DFT results

cesium copper sulfide (Cs2Cu3S4) (Fmmm, orthorhombic) by r²SCAN => average volume per atom 26.2 Å^3/atom
K2SiH7 (R-3m) by GGA-PBE => average volume per atom 12.5 Å^3/atom
copper molybdenum sulfide (CuMo3S3) (P63/mmc, hexagonal) by derived from a Pourbaix diagram (r2SCAN, with tabulated energies of ions and oxides) => maximum Pourbaix decomposition energy per Mo atom at pH 0 from −0.2 to 0.2 V 1.07 eV
Ti3MnN (Pm-3m) by r²SCAN => crystallographic density D_x 5.07 g/cc, energy relative to the most stable decomposition products 37 meV atom⁻¹, cohesive energy of the solid 5.30 eV/atom, DOS at E_F 0.52 per eV per atom
thallium silver selenide (TlAgSe) (P-62m, hexagonal) by r2SCAN+rVV10 => average volume per atom 23.9 Å^3/atom [measured: TlAgSe (Pnma): volume 25.11 Å³/atom (diffraction)]
EuAl2Sb2O7 (R32, rhombohedral) by r²SCAN => average volume per atom 15.9 Å^3/atom
EuHfN2 (Fd-3m) by r²SCAN => shear elastic modulus 135 GPa, elastic modulus 326 GPa
iron vanadium oxide (FeVO4) (I41md, tetragonal) by the learned potential PET-OMATPES, at its own relaxed structure and not DFT's => V_0 (MLIP-relaxed structure) 9.33 Å^3/atom, MLIP formation energy (MLIP-relaxed structures) -2.074 eV/atom, formation energy with respect to competing phases, with relaxations and energies from the same ML interatomic potential -50 meV atom⁻¹ [measured: FeVO4 (P-1): formation enthalpy -277.72 kcal/mol (298 K); FeVO4 (Cmcm): volume 11.86 Å³/atom (diffraction)]
magnesium selenide (Mg4Se3) (P-43m, cubic) by r²SCAN => formation energy per atom -1.04 eV/atom
nickel oxide (Ni9O10) (P4/m, tetragonal) by r2SCAN+U => net magnetization 0.00 μ_B/atom
Tl4VO5 (P3), no spin by r²SCAN => crystallographic density D_x 7.35 g/cc, cohesive energy of the solid 4.13 eV/atom
GaI2Br (P21/c, monoclinic) by r2SCAN+D4 => average volume per atom 39.9 Å^3/atom